{"formula": "TiZrHfSiO8", "sg": "I-4m2", "case": "under biaxial strain of -1% in the (110) plane", "xc": "MACE-MPA-0 (machine-learned potential)", "average volume per atom [Å^3/atom]": 11.8}
{"formula": "SnSiO4", "sg": "Cmmm", "xc": "DFT (PBE)", "B0 [GPa]": 210}
{"formula": "Y2O3", "sg": "P6/mmm", "expt.": "Y2O3 (Ia-3): band gap = 5.6 eV (approximate value)", "xc": "hybrid DFT (HSE06)", "calculated lowest direct bandgap [eV]": 3.725}
{"formula": "SnTiS4", "sg": "P-3m1", "xc": "DFT (LDA)", "remark": "doubtful: it includes the strain energy of another functional's geometry", "ΔEf [eV per atom]": -0.95}
{"formula": "CSi5N8", "sg": "I-4", "xc": "GFN1-xTB (tight binding)", "electron band mass [m₀]": 1.00}
{"formula": "B6Sb", "sg": "R-3m", "xc": "DFT (PBEsol)", "crystallographic density Dx [g/cc]": 4.324, "average nearest-neighbor distance [Å]": 1.811, "length of lattice vector a [Å]": 6.439, "unit-cell parameter c [Å]": 11.98, "average Sb-site bond length (3 nearest neighbors) [Å]": 2.164}
{"formula": "AlB3N4", "sg": "Pmm2", "case": "at 1.5 GPa", "xc": "vdW-DF-C09", "remark": "doubtful", "mh* (harmonic average over directions) [m₀]": 1.171}
{"formula": "TiVO4", "sg": "Cmmm", "xc": "DFT (PBE)", "length of lattice vector a [Å]": 6.516, "unit cell dimension b [Å]": 6.576, "unit-cell parameter c [Å]": 2.903, "crystallographic density Dx [g/cc]": 4.347, "average nearest-neighbor distance [Å]": 1.935, "minimum distance from O to its nearest neighbors [Å]": 1.926}
{"formula": "Ni2CoSi6", "sg": "Immm", "xc": "DFT (PBEsol)", "longest Co bond length in the first coordination shell [Å]": 2.304}
{"formula": "FeNa2GeO4", "sg": "Pmn21", "xc": "DFT (r2SCAN)", "maximum site-projected spin moment [Bohr magnetons]": 3.600}
{"formula": "BaPbZr2O6", "sg": "P4/mmm", "case": "-4.5% uniaxial strain along [110]", "xc": "revPBE", "average volume per atom [Å^3/atom]": 14.9}
{"formula": "K3Cl2Br", "sg": "P3m1", "xc": "MACE-MPA-0+D3(BJ) (machine-learned potential)", "energy relative to the P-6m2 ordering with 38% unlike pairs [meV atom⁻¹]": -0.515}
{"formula": "In2Ca", "sg": "P63/mmc", "case": "under biaxial strain of +2.4% in the (0001) plane", "xc": "DFT (r2SCAN)", "strain along the (0001) plane normal [%]": -1.103}
{"formula": "Ga4TeSe2S", "sg": "R3m", "xc": "PET-OMat-S+D3(BJ) (machine-learned potential)", "average volume per atom [Å^3/atom]": 24.9}
{"formula": "ZnSe", "sg": "R3m", "case": "under biaxial strain of +1.5% in the (0001) plane", "expt.": "unstrained ZnSe (zincblende, F-43m): electron mass = 0.17 m_e (300 K, density-of-states)", "xc": "DFT (r2SCAN)", "electron band mass [m₀]": 0.12}
{"formula": "4H-ZnS", "sg": "P63mc", "xc": "Stillinger-Weber (force field)", "lowest q = 0 optical phonon frequency ν_opt (minus sign if imaginary) [cm-1]": 56.92}
{"formula": "Hf2BiKO6", "sg": "Pmm2", "xc": "RPBE", "electron band mass [m₀]": 1.30}
{"formula": "MnCoP", "sg": "P-62m", "case": "uniaxial [1-100] strain of -0.75%", "xc": "MACE-MPA-0 (machine-learned potential)", "E_strained − E_unstrained [meV atom⁻¹]": 0.456, "stress along the uniaxial loading direction (positive for tension) [GPa]": -1.747}
{"formula": "Pd3Pt3Fe2", "sg": "P-4m2", "xc": "PET-OMat-S (machine-learned potential)", "remark": "without LO-TO splitting", "highest Γ-point phonon frequency [cm-1]": 202}
{"formula": "AlBN2", "sg": "Cm", "xc": "HSEsol", "calculated electronic band gap [eV]": 1.87}
{"formula": "MoW3Se7Te", "sg": "Cm", "case": "sheared by +1.12% between the [001] and [010] axes", "xc": "GFN1-xTB (tight binding)", "remark": "doubtful", "electron band mass [m₀]": 0.67}
{"formula": "Cs6OCl4", "sg": "R-3c", "xc": "DFT (PBEsol)", "remark": "doubtful", "mh* (harmonic average over directions) [m₀]": 5.420}
{"formula": "VTiNb2Si4", "sg": "Pmm2", "case": "uniaxial [100] strain of -1.2%", "xc": "MACE-MPA-0 (machine-learned potential)", "remark": "doubtful: it relaxed to a cell whose proportions differ from the given one's by over 8%", "average volume per atom [Å^3/atom]": 14.9}
{"formula": "ZnCdSeTe", "sg": "R3m", "xc": "DFT (PBE)", "calculated lowest direct bandgap [eV]": 0.759}
{"formula": "In5P2As3", "sg": "Imm2", "case": "+2% biaxial strain in the (010) plane", "xc": "DFT (PBE)", "longest In bond length in the first coordination shell [Å]": 2.698, "strain along the (010) plane normal [%]": -1.239}
{"formula": "RhNaO2", "sg": "R-3m", "case": "using the AgRhO2 cell parameters", "expt.": "unstrained RhNaO2 (R-3m): band gap = 1.8 eV (298 K, UV-vis diffuse reflectance)", "xc": "DFT (PBEsol)", "calculated electronic band gap [eV]": 0.00}
{"formula": "B1 ZrN", "expt.": "bulk modulus = 248 GPa", "xc": "DFT (PBEsol)", "B0 [GPa]": 270}
{"formula": "Ga4AsP3", "sg": "P-43m", "case": "+2.4% [110] uniaxial strain, lateral dimensions fixed", "expt.": "GaP0.75As0.25 (alloy, F-43m): band gap = 2.12 eV (300 K, indirect, single-crystal epitaxial film, optical measurement)", "xc": "DFT (LDA)", "calculated electronic band gap [eV]": 0.78}
{"formula": "zinc-blende InP", "expt.": "shear modulus = 34.3 GPa (isotropic average of measured elastic constants), Young's modulus = 93.8 GPa (zincblende, isotropic polycrystal average), C11 = 102.2 GPa (zinc-blende, single crystal, 298 K, average of three measurements, ultrasound velocity), C12 = 57.6 GPa (cubic ZnS structure), C44 = 45.6 GPa (298 K), Poisson's ratio = 0.292 (isotropic average of measured elastic constants)", "xc": "SevenNet-l3i5 (machine-learned potential)", "Hill-averaged shear modulus GH [GPa]": 37.65, "E_VRH [GPa]": 94.57, "second-order elastic constant C11 [GPa]": 106.6, "second-order elastic constant C12 [GPa]": 43.52, "second-order elastic constant C44 [GPa]": 42.39, "νH": 0.256}
{"formula": "rock-salt CsF", "sg": "Fm-3m", "expt.": "CsF (Fm-3m): highest zone-centre phonon = 127 cm⁻¹ (film, far-infrared transmission)", "xc": "DFT (PBEsol)", "remark": "without LO-TO splitting", "highest Γ-point phonon frequency [cm-1]": 115}
{"formula": "VNbO4", "sg": "Pmn21", "xc": "PBE+U", "magnetic moment [μB per atom]": 0.33}
{"formula": "zinc-blende AlP", "sg": "F-43m", "case": "under biaxial strain of +2.25% in the (001) plane", "xc": "DFT (PBE)", "average volume per atom [Å^3/atom]": 21.3}